Formula & Space group & System & Method & Remark & Result & measured \\
\hline
BiCd2O6Y & No. 146 & - & r²SCAN+rVV10 & - & cell volume per atom 13.8 Å³/atom & - \\
BaSrBi2S5 & Cm & +3.6% shear strain between [100] and [010] & PBEsol & - & calculated band gap 1.37 eV & - \\
ScTiO & P4/nmm & - & r²SCAN & - & cell volume per atom 13.3 Å³/atom & - \\
Ga2AlN3 & Imm2 & +1% biaxial strain in the (001) plane & HSE06 & - & calculated band gap 3.73 eV & Ga2AlN3 (alloy, P63mc): band gap 4.09 eV (film, photoluminescence peak) \\
ZrTiBSe & R3m & - & PBEsol & - & resistivity ρ at 300 K 35.7 micro-ohm cm & - \\
AlCu2Ta & No. 123 & - & SG4 & - & cell volume per atom 13.9 Å³/atom & - \\
AsLi3SSe3 & No. 8 & in the unit cell of Li3SbSe3S & PET-MAD-S 1.6 (machine-learned potential) & without LO-TO splitting & top zone-centre optical mode 362 1/cm & - \\
lithium hexahydridoplatinate(IV) & No. 225 & - & PBEsol & - & min. optical phonon freq. at Γ (imag. as negative) 195.8 1/cm; average electronic part of the relative permittivity 4.441; long-wavelength index of refraction (isotropic average) 2.107; signed birefringence (nε − nω) 0.000 & - \\